| formula | space group | system | functional | remark | volume [Å³ per atom] | experiment |
|---|---|---|---|---|---|---|
| cubic calcium titanate | Pm-3m | at 2.5 GPa | LAK | - | 11.6 | CaTiO3 (Pnma) at ambient pressure: volume 11.17 Å³/atom (298 K, diffraction) |
| zinc-blende InAs | F-43m | - | DFT (PBEsol) | - | 28.2 | volume 27.79 Å³/atom (diffraction) |
| SrAl4 | I4/mmm | -1.5% uniaxial strain along [001] | revPBE+D3(BJ) | - | 20.9 | - |
| intermetallic MgNb3 | Pm-3n | +2% biaxial strain in the (001) plane | DFT-LDA | - | 17.8 | - |
| WMo5C6 | Amm2 | -0.5% uniaxial strain along [001] | MACE-MPA-0 (machine-learned potential) | - | 10.3 | - |
| intermetallic AgAl3 | P4/mmm | - | EAM (force field) | - | 16.6 | - |
| ordered Ga0.6Al0.4As0.4Sb0.6 | R3m | - | DFT (PBE) | - | 27.3 | - |
| Bi2FeAlO6 (bismuth iron aluminum oxide) | P4/mmm | - | DFT (PBE) | - | 11.2 | - |
| Hg2Cd2S3Se | P3m1 | -0.5% biaxial strain in the (11-20) plane | DFT (PBEsol) | - | 25.9 | - |
| Cu2PbSnTe4 (copper lead tin telluride) | I-4 | +2.4% biaxial strain in the (100) plane | PBE+D3 | - | 33.3 | - |
| L12 Au3Ni | Pm-3m | at 8 GPa | DFT (PBEsol) | - | 15.0 | - |
| YInN2 | P4/mmm | - | AM05 | - | 13.6 | - |
| ordered LiTa0.5Nb0.5O3 | P4/m | - | MACE-MPA-0 (machine-learned potential) | - | 11.7 | - |
| HfZrTiN3 (hafnium zirconium titanium nitride) | P3m1 | - | SevenNet-l3i5 (machine-learned potential) | - | 11.2 | - |
| Cu2MgHfSe4 | P-3m1 | - | DFT (PBEsol) | - | 23.0 | - |
| ordered PbS0.25Se0.75 | Pmm2 | - | GFN1-xTB (tight binding) | - | 25.6 | - |
| intermetallic FeCo2Ni | P4mm | - | PET-OMat-S (machine-learned potential) | - | 11.0 | - |
| intermetallic ZnAl2 | P-3m1 | - | PET-OMAD-S (machine-learned potential) | - | 15.6 | - |
| AsSbSeTe2 | Cm | - | PET-OMat-S (machine-learned potential) | doubtful: it relaxed to a cell whose proportions differ from the given one's by over 8% | 31.7 | - |
| Pb6S5Se | C2/m | +3% biaxial strain in the (100) plane | PET-OMat-S (machine-learned potential) | - | 28.6 | - |
| ordered AlP0.5As0.5 | P3m1 | -1.5% biaxial strain in the (11-20) plane | GFN1-xTB (tight binding) | - | 21.1 | - |
| InGaO3 (indium gallium oxide) | R-3 | -0.8% uniaxial strain along [0001] | SevenNet-0 (machine-learned potential) | - | 11.6 | unstrained InGaO3 (P63/mmc): volume 11.42 Å³/atom (diffraction) |
| TiVSi4 (titanium vanadium silicide) | F222 | - | PET-OMat-S (machine-learned potential) | - | 13.5 | - |
| MgO | Pm-3n | - | r2SCAN meta-GGA | - | 14.4 | MgO (Fm-3m): volume 9.44 Å³/atom (diffraction) |